Simulation summary

* C4H5IN2O (space group No. 2): PET-MAD-S 1.6+D3(BJ) (machine-learned potential) volume 11.7 Å³/atom; vs observed: volume = 12.42 Å³/atom (296 K, diffraction)
* Cd4S3Se (space group No. 26): PBEsol volume 25.6 Å³/atom
* Fe2PdB2 (space group No. 127): LDA volume 9.0 Å³/atom
* Fe2PtNi9 (space group No. 65): PBEsol volume 11.0 Å³/atom